Computed values

Within r²SCAN-L, B3 aluminum phosphide is found to have an a-axis length of 5.463 angstrom. In the lab, AlP (F-43m) shows a = 5.463 Å (cubic). Within r²SCAN0, Li2SO4·H2O (space group P21) is found to have an a-axis length of 5.427 angstrom, a cell length b of 4.799 angstrom, a unit cell dimension c of 8.095 angstrom and a ∠(a, c) of 107.22 °. Experimentally, it has a = 5.455, b = 4.869, c = 8.176 Å (diffraction, on the paper's own axes). NbAu2 (space group P6/mmm) was studied in optB88-vdW, where its a-axis length equals 4.691 angstrom and its unit cell dimension c equals 2.763 angstrom. Experimentally, it has a = 4.63, c = 2.73 Å (diffraction). Within PBE+D3, Cs2CuNbSe4 (space group Fddd) is found to have an a-axis length of 5.759 angstrom, a cell length b of 14.476 angstrom and a unit cell dimension c of 25.153 angstrom. Experiment gives it a = 5.804, b = 14.486, c = 25.418 Å (293 K, X-ray diffraction, on the paper's own axes). Cs (space group Im-3m) was studied in r²SCAN0, where its a-axis length equals 6.296 angstrom. Measurements on it find a = 6.05 Å (bcc, equilibrium value at absolute zero). CePt (space group Cmcm) was studied in LAK, where its a-axis length equals 3.991 angstrom, its cell length b equals 11.493 angstrom and its unit cell dimension c equals 4.544 angstrom. In the lab, it shows a = 3.884, b = 10.845, c = 4.516 Å (diffraction, on the paper's own axes). Ga4SnS7 (space group Pc) was studied in MS2, where its a-axis length equals 7.304 angstrom, its cell length b equals 6.423 angstrom, its unit cell dimension c equals 12.510 angstrom and its ∠(a, c) equals 106.08 °. As measured, it has a = 7.269, b = 6.361, c = 12.408 Å (293 K, X-ray diffraction, on the paper's own axes). Within DFT-PBE, antifluorite beryllium carbide is found to have an a-axis length of 4.328 angstrom. Experiment gives it a = 4.34 Å (CaF2 type). Within DFT (LDA), calcite (calcium carbonate) is found to have an a-axis length of 4.947 angstrom and a unit cell dimension c of 16.427 angstrom. Experimentally, it has a = 4.99, c = 17.002 Å (trigonal). Within LAK, zinc blende gallium phosphide is found to have an a-axis length of 5.516 angstrom. Experiment gives it a = 5.451 Å (zincblende, 298 K). TlAgTe2 (space group I-4m2) was studied in HSE06+D3, where its a-axis length equals 3.406 angstrom and its unit cell dimension c equals 18.748 angstrom. Experimentally, it has a = 3.92, c = 15.22 Å (diffraction). CsCl-type TmAu (space group Pm-3m) was studied in BEEF-vdW, where its a-axis length equals 3.572 angstrom. Experimentally, it has a = 3.52 Å (diffraction). Within DFT-r2SCAN, NbCo3 (space group P6_3mc) is found to have an a-axis length of 4.725 angstrom and a unit cell dimension c of 15.588 angstrom. Within DFT-PBEsol, AlSb (space group F-43m) is found to have an a-axis length of 6.160 angstrom. Measurements on AlSb (F-43m) find a = 6.136 Å (zincblende, 298 K). Within BEEF-vdW, Bi2CdS4 (space group C2/m) is found to have an a-axis length of 13.405 angstrom, a cell length b of 4.056 angstrom, a unit cell dimension c of 15.110 angstrom and a ∠(a, c) of 116.06 °. In the lab, it shows a = 13.12, b = 3.986, c = 14.623 Å (single crystal, 296.2 K, single-crystal X-ray diffraction, on the paper's own axes). Within DFT-PBE, Ca2CuO3 (space group Immm) is found to have an a-axis length of 3.290 angstrom, a cell length b of 3.828 angstrom and a unit cell dimension c of 12.178 angstrom. Experiment gives Ca2CuO3 (Immm) a = 3.259, b = 3.779, c = 12.239 Å (diffraction, on the paper's own axes). Within DFT-HSE06, LaIr2 (space group Fd-3m) is found to have an a-axis length of 7.666 angstrom. When it is measured, a = 7.686 Å (diffraction). Within PBE+U, perovskite potassium nickel trifluoride is found to have an a-axis length of 4.099 angstrom. As measured, KNiF3 (Pm-3m) has a = 4.013 Å (E2_1 (perovskite type)). Within DFT-r2SCAN, rock salt tantalum nitride is found to have an a-axis length of 4.396 angstrom. As measured, it has a = 4.33 Å (cubic). PrNi5 (space group P6/mmm) was studied in DFT-r2SCAN, where its a-axis length equals 4.936 angstrom and its unit cell dimension c equals 3.929 angstrom. Experimentally, it has a = 4.94, c = 3.97 Å (D2d). Within RPBE, Rh2FeSn (space group I4/mmm) is found to have an a-axis length of 4.187 angstrom and a unit cell dimension c of 7.121 angstrom. Measurements on it find a = 4.15, c = 6.91 Å. Within r²SCAN+D4, LaAuSb2 (space group P4/nmm) is found to have an a-axis length of 4.438 angstrom and a unit cell dimension c of 10.624 angstrom. Experimentally, it has a = 4.436, c = 10.432 Å (diffraction). Within RPBE, strontium peroxide (SrO2) (space group I4/mmm) is found to have an a-axis length of 3.593 angstrom and a unit cell dimension c of 7.146 angstrom. In experiments on SrO2 (I4/mmm), a = 3.568, c = 6.616 Å (tetragonal). Within r²SCAN+D3, bismuth manganite (BiMnO3) (space group C2/c) is found to have an a-axis length of 9.548 angstrom, a cell length b of 5.502 angstrom, a unit cell dimension c of 9.645 angstrom and a ∠(a, c) of 108.07 °. Experiment gives BiMnO3 (C2/c) a = 9.569, b = 5.602, c = 9.879 Å (single crystal, 4.8 K, single-crystal X-ray diffraction, on the paper's own axes). Ba2InSbSe5 (space group Cmc2_1) was studied in BLYP, where its a-axis length equals 4.426 angstrom, its cell length b equals 19.916 angstrom and its unit cell dimension c equals 13.654 angstrom. When Ba2InSbSe5 (Cmc21) is measured, a = 4.305, b = 18.968, c = 13.034 Å (153 K, diffraction, on the paper's own axes). Within r²SCAN+rVV10, Ni2TiSn (space group Fm-3m) is found to have an a-axis length of 6.047 angstrom. Experimentally, it has a = 6.09 Å (L2_1). Within PBE0, m-lithium zirconate is found to have an a-axis length of 5.397 angstrom, a cell length b of 8.994 angstrom, a unit cell dimension c of 5.407 angstrom and a ∠(a, c) of 112.66 °. Measurements on it find a = 5.427, b = 9.031, c = 5.423 Å (powder X-ray diffraction, on the paper's own axes). Within revPBE+D3, Ca2Ge (space group Pnma) is found to have an a-axis length of 7.369 angstrom, a cell length b of 4.808 angstrom and a unit cell dimension c of 8.942 angstrom. Experiment gives it a = 7.734, b = 4.834, c = 9.069 Å (diffraction, on the paper's own axes). Within rVV10, Cu3Au-type Pd3Sn is found to have an a-axis length of 4.075 angstrom. Measurements on it find a = 3.974 Å (polycrystal, powder XRD). gadolinium aluminate perovskite (space group Pnma) was studied in revPBE+D3, where its a-axis length equals 5.314 angstrom, its cell length b equals 7.448 angstrom and its unit cell dimension c equals 5.247 angstrom. Experiment gives it a = 5.305, b = 7.449, c = 5.254 Å (295 K, diffraction, on the paper's own axes). Within rev-vdW-DF2, UB4 (space group P4/mbm) is found to have an a-axis length of 7.010 angstrom and a unit cell dimension c of 3.941 angstrom. In the lab, it shows a = 7.08, c = 3.978 Å (ThB4 type, X-ray diffraction). Within vdW-DF2, MoSi2-type Hf2Cu (space group I4/mmm) is found to have an a-axis length of 3.239 angstrom and a unit cell dimension c of 11.373 angstrom. In experiments on it, a = 3.17, c = 11.133 Å (MoSi2 type).